Calculated properties

We ran PET-OMat-S (machine-learned potential) on Zn4MnSe4Te (I-4) (on the lattice of Cd4MnSe4Te) and found that its VRH shear modulus G is 17.70 GPa, its modulus of elasticity (Hill average) is 41.29 GPa, its elastic stiffness coefficient c11 is 41.73 GPa, its elastic stiffness coefficient c12 is 8.90 GPa, its elastic stiffness coefficient c13 is 11.14 GPa and its elastic stiffness coefficient c33 is 39.70 GPa.
When Pb₂HgSnS₄ (Pmm2) is calculated with SCAN, the mean atomic volume is 24.7 A^3/atom.
When MnCoPd2Fe8 (I4mm) is calculated with PBEsol+DMFT, the long-time d-shell moment in the paramagnet (maximum over sites) is 3.692 Bohr magnetons and the largest equal-time local magnetic moment of any d shell is 3.826 Bohr magnetons.
We ran GGA-PBEsol on Y₄Au₄SiGe₃ (Cm) (under biaxial strain of -1.2% in the (010) plane) and found that its mean atomic volume is 19.8 A^3/atom.
We ran r²SCAN on KAlSe₂ (I4/mcm) (+2.4% equibiaxial strain in (001), other strain components zero) and found that its median optical excitation energy is 6.624 eV, its strain energy is 5.094 meV/atom and its mean biaxial stress (tension positive) is 1.276 GPa.
We ran GGA-PBEsol on Mo₃Rh₄Co (Cmm2) (remark: without LO-TO splitting) and found that its highest phonon wavenumber at q = 0 (without LO–TO splitting) is 238 1/cm.
We ran DFT-LDA on CrPt6Tl (P4/mmm) (remark: doubtful: it includes the strain energy of another functional's geometry) and found that its ΔHf is -0.09 eV per atom.
We ran vdW-DF on CuBiS₂ (I4̄2d) and found that its ΔHf is -0.31 eV per atom. As measured, CuBiS2 (Pnma) has a formation enthalpy of -138.2 kJ/mol (298 K, EMF).
We ran PET-MAD-S 1.6 (machine-learned potential) on LiZnIn₂ (R3̄m) and found that its ΔHf is -0.08 eV per atom.
We ran GGA-PBEsol on BaCoNi₃O₈ (R3̄m) (in the unit cell of CaCoNi₃O₈) and found that its calculated energy gap is 0.00 eV.
We ran PBEsol+SOC on TlNiGaF6 (P312) and found that its magnetization M is 0.22 μB/atom.
We ran r2SCAN+D3(BJ) on CIN (Pmmn) (at 1.5 GPa) (remark: doubtful) and found that its harmonic average of the effective mass of holes over crystal directions is 1.072 m_0.
When CsK₅As₂ (P3m1) is calculated with GGA-PBEsol, the mean atomic volume is 38.2 A^3/atom.
We ran r²SCAN on HfScIr2 (P42/mmc) and found that its calculated energy gap is 0.00 eV.
When In₄N₂PAs (Aem2) is calculated with r²SCAN, the calculated density is 5.975 g/cc, the average nearest-neighbor distance is 2.280 Å, the length of lattice vector a is 7.873 Å, the b-axis length is 7.769 Å and the c-axis lattice parameter is 10.78 Å.
When YSc₂Ga₂N₅ (I4/mmm) is calculated with r²SCAN, the ΔHf is -1.22 eV per atom.
When Si₅C₂Sn₃ (Cm) (P = 5 GPa) is calculated with GGA-PBEsol, the DOS within ~0.2 eV of EF is 0.190 states/eV per atom.
We ran PBE0 on HgMg₂S₃ (P3m1) (in the unit cell of PbMg₂S₃) and found that its calculated direct band gap is 2.271 eV.
We ran GW (G0W0@HSE06) on K₃Ag₃SbAs (R3m) (P = 4.5 GPa) and found that its calculated energy gap is 1.56 eV.
We ran GGA-PBEsol on VMn₂Ge (P4/mmm) (under biaxial strain of +1.2% in the (100) plane) and found that its DOS within ~0.2 eV of EF is 0.737 states/eV per atom, its average band velocity magnitude at EF is 2.266 10⁵ m/s, its spin polarization P close to the Fermi level is -76.29 %, its maximum local spin moment is 0.718 Bohr magnetons, its strain energy is 4.096 meV/atom and its mean biaxial stress (tension positive) is 4.688 GPa.
We ran MACE-MPA-0+D3(BJ) (machine-learned potential) on cadmium iodide (R3̄m) and found that its mean atomic volume is 35.2 A^3/atom. Measurements on CdI2 (P3m1) find a volume of 35.47 Å³/atom (diffraction).
We ran GGA-PBEsol on CdCu₇S₅Se₃ (P3m1) and found that its ΔHf is -0.20 eV per atom.
We ran r²SCAN on Ag₂FeSnS₄ (Fmm2) and found that its maximum local spin moment is 3.288 Bohr magnetons.
We ran BLYP on Ag3In (I4/mmm) and found that its DOS within ~0.2 eV of EF is 0.314 states/eV per atom and its average band velocity magnitude at EF is 11.88 10⁵ m/s.